First-principles data

compound & space group & case & lab value & theory & result \\
\hline
CoMoGe2 (cobalt molybdenum germanide) & P2_1, monoclinic & uniaxial strain ε = +1% along [010] & - & DFT-PBEsol & mean atomic volume 14 Å³/atom \\
WMo3O8 (tungsten molybdenum oxide) & Pmm2, orthorhombic & - & - & DFT (LDA) & CBM effective mass 0.64 m_e \\
PtPd2NiSi4 (platinum palladium nickel silicide) & Pm, monoclinic & under 1.5 GPa pressure & - & DFT-PBEsol & mean atomic volume 14 Å³/atom \\
PdMg & R-3m & - & PdMg (Pm-3m): volume = 15.19 Å³/atom (diffraction) & DFT-r2SCAN & mean atomic volume 16 Å³/atom \\
BiOBr & P4/nmm, tetragonal & cell parameters taken from BiOCl & - & r²SCAN+D3(BJ) & CBM effective mass 0.41 m_e \\
AlScGaInO6 & Cm, monoclinic & uniaxial strain ε = -1.5% along [010] & - & DFT-PBE & mean atomic volume 12 Å³/atom \\
HfZrBi2ICl & - & sheet & - & optB88-vdW & vacuum work function 4.5 eV \\
Ga3B3N4P2 & P3m1, trigonal & - & - & rev-vdW-DF2 & cell length a 2.821 Å; lattice constant c 20.80 Å; density 4.163 g/cc; average nearest-neighbor distance ⟨d_NN⟩ 1.880 Å \\
LaBi & Fm-3m & - & - & DFT-PBE & mean carrier speed at the Fermi energy 5.349 10⁵ m/s \\
berlinite (AlPO4) & P3_221, trigonal & uniaxial strain ε = -3% along [11-20] & unstrained AlPO4 (P3121): volume = 12.89 Å³/atom (diffraction) & PET-OMat-S (machine-learned potential) & mean atomic volume 13 Å³/atom \\
In4Ga3AlN8 (indium gallium aluminum nitride) & P3m1, trigonal & -1.5% equibiaxial strain in (11-20) & - & GFN1-xTB (tight binding) & mean atomic volume 15 Å³/atom \\
Sn2PbSi2 (tin lead silicide) & R3m, rhombohedral & cell parameters taken from Sn2GeSi2 & - & DFT-r2SCAN & calculated VBM–CBM gap 0.0 eV \\
Sn3SiO8 & C2/m, monoclinic & -1% equibiaxial strain in (001) & - & DFT-PBEsol & mean atomic volume 11 Å³/atom \\
ReSSe & P-3m1, trigonal & +3% equibiaxial strain in (0001) & - & r²SCAN+D3(BJ) & electronic DOS in a window of about ±0.2 eV centered on the Fermi energy 1.065 states/eV per atom; mean in-plane stress (negative in compression) 0.313 GPa \\
B2 NiGa & - & - & - & revPBE & electronic DOS in a window of about ±0.2 eV centered on the Fermi energy 0.450 states/eV per atom; mean carrier speed at the Fermi energy 7.071 10⁵ m/s; isotropically averaged Drude plasma energy 7.007 eV; orientationally averaged ρλ figure of merit 7.356 10⁻¹⁶ Ω m² \\
SnPtS4 (tin platinum sulfide) & P3m1, trigonal & - & - & r²SCAN+D3(BJ) & enthalpy of formation -0.5 eV atom⁻¹ \\